DFT results

[AM05] V2WNbGe8 in No. 47: D(E) averaged from about 0.4 eV below to about 0.4 eV above E_F = 0.370 states/eV per atom
[DFT (PBEsol)] IrCo2Ni in P4/mmm, at 16 GPa: D(E) averaged from about 0.2 eV below to about 0.2 eV above E_F = 1.444 states/eV per atom, Fermi-surface average of v_F = 2.704 10⁵ m/s, degree of spin polarisation around E_F = -32.15 %, highest spin moment of any atom = 1.485 μB
[DFT (r2SCAN)] Co in Im-3m: D(E) averaged from about 0.2 eV below to about 0.2 eV above E_F = 0.917 states/eV per atom, Fermi-surface average of v_F = 5.022 10⁵ m/s, degree of spin polarisation around E_F = -71.98 %, highest spin moment of any atom = 2.033 μB [measured: Co (Im-3m): ordered moment 1.7 μB (film, for Co)]
[DFT (PBEsol)] NiCu11 in No. 187 (remark: doubtful): D(E) averaged from about 0.4 eV below to about 0.4 eV above E_F = 0.408 states/eV per atom
[SevenNet-l3i5 (machine-learned potential)] Ba2FeNbO6 (barium iron niobate) in No. 123, shear strain of +1.2% between the [100] and [001] directions: energy relative to the unstrained structure = 0.536 meV/atom, τ_shear = 1.022 GPa
[HSE06@PBE] Sn2CdGeO4 in No. 8, P = 3 GPa: theoretical E_g = 1.27 eV
[MACE-MPA-0 (machine-learned potential)] Fe3Al in Fm-3m: V/N = 12.1 A^3/atom
[DFT (PBEsol)] ordered HfSSe0.5Te0.5, atomically thin sheet: work function Φ = 4.88 eV
[DFT (PBEsol)] TaCrN2 in No. 166: density = 11.47 g/cm^3, avg. NN distance r_NN = 2.094 Å, lattice constant a = 3.055 Å, unit cell dimension c = 14.02 Å, average distance from the Ta site to its 6 nearest neighbors = 2.163 Å
[PET-OMAD-S (machine-learned potential)] Na3ScCl6 in P21/c, -1.6% biaxial strain in the (001) plane: V/N = 22.9 A^3/atom
[DFT (r2SCAN)] ordered ZnSi0.25Ge0.75N2 in No. 1, -2.4% [010] uniaxial strain: lattice constant a = 5.436 Å, b-axis lattice constant = 5.303 Å, unit cell dimension c = 6.389 Å, density = 5.588 g/cm^3, avg. NN distance r_NN = 1.851 Å, shortest Si–neighbor distance in the first coordination shell = 1.743 Å
[rigid-ion Morse (force field)] CrFeO3 in R-3, +2.4% uniaxial strain along [0001], other dimensions held: energy relative to the unstrained structure = 5.944 meV/atom, uniaxial stress (tension positive) = 8.123 GPa
[DFT (PBE)] B8 aluminum phosphide, -0.5% isotropic strain within the (0001) plane: V/N = 16.2 A^3/atom
[PET-OMat-S (machine-learned potential)] AgGaO2 (silver gallium oxide) in No. 122: V/N = 14.1 A^3/atom [measured: AgGaO2 (Pna21): volume 13.59 Å³/atom (293 K, diffraction)]
[PBEsol+D3] LiInOTe in Pmm2 (remark: doubtful: it includes the strain energy of another functional's geometry): E_form = -0.98 eV/atom
[DFT (PBE)] Ce2ZrO6 in Immm, +1.5% biaxial strain in the (100) plane, other dimensions held: avg. NN distance r_NN = 2.288 Å, shortest Ce–neighbor distance in the first coordination shell = 2.358 Å, maximum first-shell Ce–neighbour separation r_max = 2.412 Å
[PW91] hexagonal vanadium disilicide, -2.4% [11-20] uniaxial strain: theoretical E_g = 0.00 eV [measured: unstrained VSi2 (P6222): band gap 0 eV (a metal, no gap)]
[MS2] MoTi3N2 in No. 44, +0.75% [010] uniaxial strain: D(E) averaged from about 0.2 eV below to about 0.2 eV above E_F = 0.709 states/eV per atom
[HSE03] HfSiO4 in Cmmm: theoretical direct gap E_g,dir = 3.196 eV
[DFT (PBE)] ZrTaGe2 in Immm: lattice constant a = 3.810 Å, b-axis lattice constant = 4.959 Å, unit cell dimension c = 7.694 Å, density = 9.538 g/cm^3, avg. NN distance r_NN = 2.695 Å
[DFT (PBE)] ZrTaNb2N4 in P2/m, at 2.5 GPa (remark: doubtful): average distance from the Zr site to its 6 nearest neighbors = 2.241 Å
[SevenNet-l3i5 (machine-learned potential)] TiGe2O6 in No. 5, -3% isotropic strain within the (010) plane: V/N = 15.6 A^3/atom
[rVV10] ordered PtGe0.5Si0.5 in No. 26, +1.6% strain along [100], no Poisson relaxation: theoretical E_g = 0.00 eV
[MACE-MPA-0+D3(BJ) (machine-learned potential)] rhombohedral bismuth selenide: V/N = 28.3 A^3/atom [measured: volume 28.38 Å³/atom (diffraction)]